Calculations on rhombohedral BaTiO3 [R3m] (-2% biaxial strain in the (0001) plane) with MACE-MPA-0 (machine-learned potential) yield a volume of 13.0 Å³ per atom. Experiment gives unstrained BaTiO3 (R3m) a volume of 12.85 Å³/atom (diffraction).
With PBEsol, we obtain for TaN [P63/mmc] a volume of 10.6 Å³ per atom. In the lab, TaN (P6/mmm) shows a volume of 11.28 Å³/atom (diffraction).
Calculations on Ca₂Sr₂As₂O [#35] (ε_biax = -2% in the (100) plane) with PBEsol yield a volume of 23.9 Å³ per atom.
With PBEsol, we obtain for Ti₂HfBa₃O₉ [#38] (uniaxially strained by -1.2% along [001]) a volume of 13.2 Å³ per atom.
Calculations on Li₇AgO₄ [#8] with PBEsol yield a volume of 9.2 Å³ per atom.
With PBEsol+D3, we obtain for ordered Ge₀.₇₅Si₀.₂₅O₂ [#12] (uniaxially strained by -0.8% along [100]) a volume of 9.1 Å³ per atom.
With PBEsol, we obtain for MnP-type platinum silicide (ε_biax = -1.5% in the (001) plane) a volume of 14.7 Å³ per atom. In the lab, unstrained PtSi (Pnma) shows a volume of 14.95 Å³/atom (diffraction).
Calculations on TiKRbCl₆ [#216] (uniaxially strained by +0.5% along [001]) with PBE yield a volume of 28.8 Å³ per atom.
With EAM (force field), we obtain for CuNi [#12] (uniaxially strained by -2.4% along [010]) a volume of 11.2 Å³ per atom.
With PBE+D3(BJ), we obtain for ruthenium diselenide [#164] a volume of 18.8 Å³ per atom. Experiment gives RuSe2 (Pa-3) a volume of 17.41 Å³/atom (diffraction).
Calculations on Re₃B [#63] with AM05 yield a volume of 12.2 Å³ per atom. Experimentally, it has a volume of 12.21 Å³/atom (diffraction).
With r²SCAN+rVV10, we obtain for MoWSSe₃ [#156] a volume of 20.0 Å³ per atom.
Calculations on silver indium oxide [#160] with MACE-MPA-0 (machine-learned potential) yield a volume of 14.7 Å³ per atom. In experiments on AgInO2 (R-3m), the volume is 14.63 Å³/atom (diffraction).
With PBE+U, we obtain for Ni3WO6 [R3] a volume of 10.7 Å³ per atom.
Calculations on Sn₂GeSiO₈ [#10] with r2SCAN yield a volume of 10.3 Å³ per atom.
With PBEsol, we obtain for ordered Mg₀.₂₅Zn₀.₇₅O [#156] (ε_biax = -1.6% in the (0001) plane) a volume of 11.7 Å³ per atom.